Computed values

## Sc5Ge3 (space group P6_3/mcm)
r2SCAN+D4 results
lattice constant a: 7.915 Å
lattice constant c: 5.877 Å
lab value: a = 7.94, c = 5.88 Å (hexagonal)

## GdRh2Si2 (space group I4/mmm)
rev-vdW-DF2 results
lattice constant a: 4.054 Å
lattice constant c: 10.014 Å
lab value: a = 4.042, c = 9.986 Å (ThCr2Si2-type tetragonal, powder X-ray diffraction)

## Sr(N3)2 (space group Fddd)
revPBE results
lattice constant a: 6.236 Å
lattice constant b: 11.796 Å
lattice constant c: 12.539 Å
lab value: a = 6.12, b = 11.546, c = 11.826 Å (single crystal, single-crystal X-ray diffraction, on the paper's own axes)

## Pd2HfIn (space group Fm-3m)
optB88-vdW results
lattice constant a: 6.580 Å
lab value: a = 6.534 Å (polycrystal, powder X-ray diffraction)

## Pb2NbO2(SeO3)2Cl (space group P2_1)
revTPSS results
lattice constant a: 8.674 Å
lattice constant b: 5.444 Å
lattice constant c: 10.831 Å
cell angle β: 112.17 degrees

## KCu3S2 (space group C2/m)
optB86b-vdW results
lattice constant a: 14.510 Å
lattice constant b: 3.874 Å
lattice constant c: 8.179 Å
cell angle β: 113.29 degrees
lab value: a = 14.773, b = 3.946, c = 8.182 Å (single crystal, X-ray diffraction, on the paper's own axes)

## pyrochlore Y2Ti2O7 (space group Fd-3m)
PBE0 results
lattice constant a: 10.065 Å
lab value: a = 10.089 Å (powder X-ray diffraction)

## RbSn2Br5 (space group I4/mcm)
r2SCAN+rVV10 results
lattice constant a: 8.355 Å
lattice constant c: 14.604 Å
lab value: a = 8.433, c = 14.735 Å (tetragonal, (NH4)Pb2Br5 type, 295 K, neutron powder diffraction)

## ZnB12O14(OH)10 (space group P21/c)
revPBE+D3 results
lattice constant a: 11.580 Å
lattice constant b: 8.615 Å
lattice constant c: 8.725 Å
cell angle β: 102.43 degrees

## Lu5In3 (space group P6_3/mcm)
SCAN results
lattice constant a: 8.758 Å
lattice constant c: 6.306 Å

## NaIn(TeO3)2 (space group Pbca)
r2SCANh results
lattice constant a: 8.304 Å
lattice constant b: 13.610 Å
lattice constant c: 10.630 Å
lab value: a = 8.265, b = 13.568, c = 10.673 Å (298 K, diffraction, on the paper's own axes)

## Heusler Ru2MnGa (space group Fm-3m)
BLYP results
lattice constant a: 6.080 Å
lab value: a = 5.992 Å (L21, 298 K)

## LaPt (space group Cmcm)
vdW-DF3-opt2 results
lattice constant a: 3.951 Å
lattice constant b: 11.091 Å
lattice constant c: 4.541 Å
lab value: a = 3.974, b = 11.037, c = 4.558 Å (on the paper's own axes)

## Ag3CuS2 (space group I4_1/amd)
vdW-DF3-opt2 results
lattice constant a: 8.277 Å
lattice constant c: 12.419 Å
lab value: a = 8.648 Å (jalpaite, tetragonal I4_1/amd)

## CaIrO3 (space group Cmcm)
DFT-PBEsol results
lattice constant a: 3.172 Å
lattice constant b: 9.682 Å
lattice constant c: 7.248 Å
lab value: a = 3.136, b = 9.882, c = 7.299 Å (205 K, diffraction, on the paper's own axes)

## Lu2O3 (space group Ia-3)
r2SCAN+D4 results
lattice constant a: 10.338 Å
lab value: a = 10.38 Å (cubic bixbyite, 300 K, powder XRD)

## phenakite-type Li2BeF4
DFT-PBE results
lattice constant a: 13.496 Å
lattice constant c: 9.014 Å
lab value: a = 13.29, c = 8.91 Å (diffraction)

## Na2CdGe2S6 (space group Cc)
HSE06+D3 results
lattice constant a: 7.137 Å
lattice constant b: 12.497 Å
lattice constant c: 11.410 Å
cell angle β: 98.18 degrees

## cubic LaH2
DFT-PBEsol results
lattice constant a: 5.595 Å
lab value: a = 5.67 Å (β (fluorite), 300 K)

## antifluorite Be2B (space group Fm-3m)
DFT-r2SCAN results
lattice constant a: 4.575 Å
lab value: a = 4.67 Å (cubic)

## InBr (space group Cmcm)
DFT-r2SCAN results
lattice constant a: 4.573 Å
lattice constant b: 12.417 Å
lattice constant c: 4.581 Å
lab value: a = 4.46, b = 12.39, c = 4.73 Å (diffraction, on the paper's own axes)

## CaB6 (space group Pm-3m)
r2SCAN+D3 results
lattice constant a: 4.122 Å
lab value: a = 4.152 Å

## BaNd2Ti3O10 (space group P2_1/m)
r2SCAN+D4 results
remark: it relaxed far from the starting structure
lattice constant a: 7.678 Å
lattice constant b: 7.606 Å
lattice constant c: 14.433 Å
cell angle β: 97.59 degrees

## ZrPt (space group Cmcm)
BLYP results
lattice constant a: 3.553 Å
lattice constant b: 10.568 Å
lattice constant c: 4.319 Å